{"formula": "HfTaN2", "sg": "P-6m2", "case": "6 GPa", "xc": "DFT (PBEsol)", "minimum optical phonon frequency ω_min at the Γ point (imaginary modes negative) [cm^-1]": 123.7}
{"formula": "Ge3Si5", "sg": "Cmm2", "case": "+1.6% uniaxial strain along [010]", "xc": "MACE-MPA-0 (machine-learned potential)", "strain energy E_s [meV atom⁻¹]": 1.957, "axial stress under uniaxial loading (tensile positive) [GPa]": 1.830}
{"formula": "Al3PAsSb", "sg": "Cm", "case": "biaxially strained by +4.5% in the (001) plane, cell otherwise fixed", "xc": "PBE0", "computed band-gap energy [eV]": 2.39}
{"formula": "W2TeO9", "sg": "Cmmm", "case": "strained +4.5% in shear between [100] and [001]", "xc": "SCAN", "remark": "doubtful", "orientationally averaged effective hole mass (harmonic average) [mₑ]": 1.742}
{"formula": "cubic double perovskite Sr2GaSbO6", "xc": "GLLB-SC", "remark": "doubtful", "orientationally averaged effective hole mass (harmonic average) [mₑ]": 1.234}
{"formula": "GaY2N3", "sg": "P3m1", "xc": "MACE-MPA-0 (machine-learned potential)", "minimum optical phonon frequency ω_min at the Γ point (imaginary modes negative) [cm^-1]": 56.62}
{"formula": "Ga3AlN4", "sg": "P3m1", "xc": "DFT (PBEsol)", "lattice parameter a [Å]": 3.166, "lattice parameter c [Å]": 20.56, "mass per unit volume [g/cm³]": 5.438, "⟨d_NN⟩ [Å]": 1.926, "shortest Al nearest-neighbour distance [Å]": 1.895, "maximum first-shell Al–neighbour separation r_max [Å]": 1.918}
{"formula": "Rb2SBr3I3", "sg": "R3m", "case": "strained +3% in shear between [0001] and [1-100]", "xc": "PBE0@PBE", "computed E_g (direct) [eV]": 2.436}
{"formula": "NbNiSi", "sg": "F-43m", "xc": "optB88-vdW", "bulk modulus K [GPa]": 175}
{"formula": "shandite-type Ni3Sn2S2", "sg": "R-3m", "case": "at 10 GPa", "xc": "DFT (PBEsol)", "volume per atom [A^3/atom]": 14.4, "expt.": "Ni3Sn2S2 (R-3m) at ambient pressure: volume = 16.25 Å³/atom (diffraction)"}
{"formula": "LaBiAl2O6", "sg": "I-42m", "xc": "DFT (PBE)", "remark": "doubtful", "orientationally averaged effective hole mass (harmonic average) [mₑ]": 1.415}
{"formula": "WMoS2Te2", "sg": "P-6m2", "xc": "rVV10", "volume per atom [A^3/atom]": 22.3}
{"formula": "rutile HfO2", "sg": "P42/mnm", "xc": "DFT (PBE)", "second-order elastic constant C33 [GPa]": 450.0, "second-order elastic constant C44 [GPa]": 100.8, "Hill-averaged Poisson ratio": 0.290, "longitudinal sound velocity v_l (polycrystalline) [km/s]": 6.136, "polycrystalline shear wave velocity [km/s]": 3.337, "Debye temperature from elastic constants [K]": 473.2, "expt.": "HfO2 (P21/c): Debye temperature = 484 K (polycrystal, from elastic constants, from sonic-resonance elastic moduli); HfO2 (phase not stated): Poisson's ratio = 0.2"}
{"formula": "FeCr3C4", "sg": "Pmmm", "xc": "r2SCAN meta-GGA", "net spin moment [μB per atom]": 0.89}
{"formula": "AgGaSeTe", "sg": "P4/mmm", "xc": "r2SCAN meta-GGA", "density of states N(E) averaged over approximately E_F ± 0.2 eV [states/eV per atom]": 0.406, "average v_F [10⁵ m/s]": 8.383}
{"formula": "Ga3Se2S", "case": "sheet, +3% biaxial strain in its plane", "xc": "GLLB-SC", "computed E_g (direct) [eV]": 2.472}